Computed values

With HSE, we obtain for Mn₃Fe₂Nb(PO₄)₆ in P1 a theoretical band-gap energy of 1.69 eV. Calculations on SrLaON in Pbcm with HSE yield a theoretical band-gap energy of 2.07 eV. Calculations on Cs₂PaU₂S₆ in C2/m with HSE yield a theoretical band-gap energy of 0.85 eV. Calculations on filled skutterudite CeFe4P12 in Im-3 with HSE yield a theoretical band-gap energy of 1.16 eV. Measurements on it find an optical gap of 0.23 eV (filled skutterudite, optical). Calculations on MgZn5Ga2 in Immm with r²SCAN yield a theoretical band-gap energy of 0.00 eV. With r²SCAN, we obtain for Cd2Ru(CN)6 in P-31m a theoretical band-gap energy of 3.17 eV. Calculations on La₂TcO₅ in I4/m with HSE yield a theoretical band-gap energy of 1.93 eV. Calculations on Cs₂RbKV₂O₇ in C2/m with r²SCAN yield a theoretical band-gap energy of 3.93 eV. Calculations on MnGa2S4 in I-42m with HSE yield a theoretical band-gap energy of 2.64 eV. Measurements on MnGa2S4 (I-4) find a band gap of 3.75 eV (single crystal, along c, spectroscopic ellipsometry). With HSE, we obtain for SrCr₂(P₂O₇)₂ in P-1 a theoretical band-gap energy of 4.58 eV. With HSE, we obtain for Zn₂PtO₄ in P4₃22 a theoretical band-gap energy of 3.51 eV. With r2SCAN+U, we obtain for Mn₅(PO₄)₂(P₂O₇)₂ in P2₁/c a theoretical band-gap energy of 0.00 eV. With HSE, we obtain for Na₂ClF in P4/nmm a theoretical band-gap energy of 6.47 eV. Calculations on NpOAt in P4/nmm with HSE yield a theoretical band-gap energy of 2.70 eV. With r²SCAN, we obtain for MgZnIn₂ in P4/mmm a theoretical band-gap energy of 0.00 eV. With GW (G0W0 from r2SCAN), we obtain for ZrNF (zirconium nitride fluoride) in P2₁/c a theoretical band-gap energy of 3.53 eV. Calculations on Au₂Al₂Sn in P6₃/mmc with HSE yield a theoretical band-gap energy of 0.00 eV. With HSE, we obtain for Cs2ZnNiF6 in R-3m a theoretical band-gap energy of 6.23 eV. With HSE, we obtain for C₇H₄N₃OTl in P2₁/c a theoretical band-gap energy of 2.92 eV. With r2SCAN+rVV10, we obtain for NaInSn2F8 in P2/m a theoretical band-gap energy of 3.17 eV. With HSE, we obtain for C8H9NO4S in P-1 a theoretical band-gap energy of 3.77 eV. Calculations on Ag₂NbO₂(PO₄) in C2/m with HSE yield a theoretical band-gap energy of 4.06 eV. Calculations on CaIn₂Se₄ in I422 with HSE yield a theoretical band-gap energy of 2.40 eV. With r²SCAN, we obtain for ZrIrPtIn in I-4m2 a theoretical band-gap energy of 0.00 eV.